Computed values

Task: estimate the r2SCAN meta-GGA result for Ta₅Ti₂C₆Si (No. 160).
Answer: E_form -0.76 eV atom⁻¹

Task: estimate the DFT (PBE) result for Al2PSb (R3m) (at 1 GPa).
Answer: volume 24.8 Å³/atom

Task: estimate the MS2 result for an atomically thin sheet of ordered MoS₁.₅Se₀.₅ (constrained to the Sn₂S₃Se lattice) (remark: doubtful).
Answer: mean density of states in a window of roughly ±0.2 eV centred on EF 0.353 states/eV per atom

Task: estimate the vdW-DF-cx result for RuCoSi₄ (No. 166) (P = 8 GPa).
Answer: mean density of states in a window of roughly ±0.4 eV centred on EF 0.373 states/eV per atom

Task: estimate the LAK result for CdZn₅S₆ (No. 160) (+1% [0001] uniaxial strain).
Answer: computed band-gap energy 2.59 eV

Q: What does DFT (PBE) give for La₃NiGe₆ (No. 63)?
A: The max. atomic spin moment ms is 0.000 μ_B.

Task: estimate the r2SCAN meta-GGA result for Na₄MoWO₈ (No. 216) (-1.2% [110] uniaxial strain).
Answer: volume 13.3 Å³/atom

Q: What does PBE+D3(BJ) give for TiPI (P3m1)?
A: The volume is 22.9 Å³/atom.

Task: estimate the DFT-LDA result for ZrPt2NiSi4 (Pm) (+2.4% uniaxial strain along [001]).
Answer: mean density of states in a window of roughly ±0.2 eV centred on EF 0.557 states/eV per atom

Q: What does vdW-DF give for MgGeSi₂N₄ (No. 82)?
A: The volume is 12.1 Å³/atom.

Task: estimate the DFT (PBE) result for LaIrGe₃ (No. 107) (P = 6 GPa).
Answer: a-axis length 4.397 Å, cell length c 10.00 Å, D_calc 9.430 g cm⁻³, average nearest-neighbor distance 2.577 Å, shortest Ir–neighbor distance in the first coordination shell 2.389 Å and d_max from Ir to its first coordination shell 2.444 Å
Experiment gives LaIrGe3 (I4mm) at ambient pressure a = 4.434 Å (single crystal, 300 K, single-crystal X-ray diffraction).

Q: What does DFT (PBEsol) give for CuRuMoNi (No. 216)?
A: The average vF is 2.212 10⁵ m/s.